{"compound": "Nb-Rh compound NbRh3", "space_group": "Pm-3m, no. 221", "method": "r2SCAN0", "lattice parameter along the a axis [Å]": 3.834, "expt.": "a = 3.857 Å (diffraction)"}
{"compound": "neodymium boride NdB6", "space_group": "Pm-3m, no. 221", "method": "DFT-PBE", "lattice parameter along the a axis [Å]": 4.135, "expt.": "a = 4.126 Å (260 K, X-ray diffraction)"}
{"compound": "erbium vanadium oxide ErVO4", "space_group": "I4_1/amd, no. 141", "method": "AM05", "volume per atom [Å³/atom]": 13, "expt.": "volume 13.17 Å³/atom (diffraction)"}
{"compound": "rock-salt UO", "method": "r2SCAN+rVV10", "ΔHf [eV/atom]": -2.6}